sodium hydrogen selenide (P2$_1$/m) | HSE06 | average electron effective mass: 0.28 m_0
aluminum sulfide (Al$_3$S$_2$) (R-3m) | MACE-MPA-0 (machine-learned potential) (remark: without LO-TO splitting) | top zone-centre optical mode: 301 cm⁻¹
Ga$_4$AlP$_2$As$_3$ (Imm2), ε$_{biax}$ = -1.2% in the (010) plane | r2SCAN | volume per atom: 21.4 Å³ per atom
VRh$_3$ intermetallic (Pm-3m), ε$_{biax}$ = +0.8% in the (111) plane | WC | density of states N(E) averaged over approximately E$_F$ ± 0.2 eV: 0.615 states/eV per atom | average Fermi velocity: 4.741 10⁵ m/s
CaB$_2$GeO$_6$ (R-3) | MACE-MPA-0 (machine-learned potential) | G$_H$: 68.15 GPa | Young's modulus (Voigt–Reuss–Hill average): 172.8 GPa | C$_{11}$: 301.4 GPa | C$_{12}$: 82.96 GPa | C$_{13}$: 67.71 GPa | C$_{33}$: 147.6 GPa
C$_{10}$H$_4$N$_2$S$_2$ (P-1), at 2 gigapascals | rVV10 | average electron effective mass: 1.76 m_0
Cd$_2$HgSe$_2$Te (P3m1) | HSE06 | calculated bandgap: 0.42 eV
Ga3Al5PAs7 (R3m) | HSE06 | calculated bandgap: 1.98 eV
LaCu4In (Cmmm), on the lattice of LaPd4In | r2SCAN | density of states N(E) averaged over approximately E$_F$ ± 0.2 eV: 0.457 states/eV per atom
RuCu$_4$Ni$_4$ intermetallic (I4/mmm) | PBEsol | density of states N(E) averaged over approximately E$_F$ ± 0.2 eV: 1.045 states/eV per atom | DOS spin polarization near E$_F$: -47.29 % | maximum site-projected spin moment: 1.202 μ_B
silver bismuth oxide (AgBi$_3$O$_6$) (P2/m), keeping the CuBi$_3$O$_6$ lattice | mBJ (remark: doubtful) | harmonic mean of the directional hole effective masses: 3.242 m_0
TaV2Mo2Si10 (I4/mmm) | MACE-MPA-0 (machine-learned potential) | volume per atom: 13.4 Å³ per atom
Li3NbS2Se2 (Cmm2), -0.8% biaxial strain in the (100) plane | r2SCAN | average electron effective mass: 1.75 m_0
antimony selenobromide (P6$_3$mc), keeping the SbSeCl lattice | QSGW | calculated lowest direct band-gap energy E$_{dir}$: 1.623 eV
Lu$_2$PN$_2$ (I4/mmm) | r2SCAN (remark: doubtful: the cell is unstable against strain in DFT) | C$_{11}$: 152.8 GPa | C$_{12}$: 57.18 GPa | C$_{13}$: 23.36 GPa | C$_{33}$: 195.2 GPa | C$_{44}$: 22.98 GPa
Ta$_2$Ni$_7$ intermetallic (C2/m) | r2SCAN | E$_f$: -0.28 eV/atom
CoPd$_4$Ga$_5$ intermetallic (P4/mmm) | MACE-MPA-0 (machine-learned potential) | C$_{44}$: 38.67 GPa | ν$_H$: 0.406 | aggregate compressional wave velocity V$_P$: 4.127 km/s | S-wave velocity of the polycrystalline material: 1.639 km/s | Debye temperature from elastic constants: 227.6 K
Ni2Mo3O8 (P63mc), +2% uniaxial strain along [0001] | PBEsol+DMFT (remark: doubtful: a label or description may not fit the structure that was computed) | calculated bandgap: 0.69 eV [experiment: unstrained Ni2Mo3O8 (polar hexagonal A2Mo3O8 (kamiokite type), P63mc): band gap 1.7 eV (single crystal, optical transmittance)]
MgHg2S2Se (Cmc21) | PBEsol | harmonic mean of the directional hole effective masses: 0.259 m_0
copper carbodiimide (R-3m) | WC | volume per atom: 9.9 Å³ per atom [experiment: CuCN2 (Cmcm): volume 10.86 Å³/atom (diffraction)]
TiNbN2 (P4/mmm), +0.8% biaxial strain in the (001) plane | r2SCAN (remark: doubtful) | E$_{strain}$: 2.440 meV/atom
iron aluminum silicide (Fe$_3$Al$_3$Si) (R-3m) | optB86b-vdW | density of states N(E) averaged over approximately E$_F$ ± 0.2 eV: 0.735 states/eV per atom
HfZrPt2AlBi (I-4), -1% uniaxial strain along [001] | r2SCAN | volume per atom: 21.2 Å³ per atom
zirconium triselenide (Cmcm), at 1 gigapascals | rev-vdW-DF2 | density of states N(E) averaged over approximately E$_F$ ± 0.2 eV: 0.203 states/eV per atom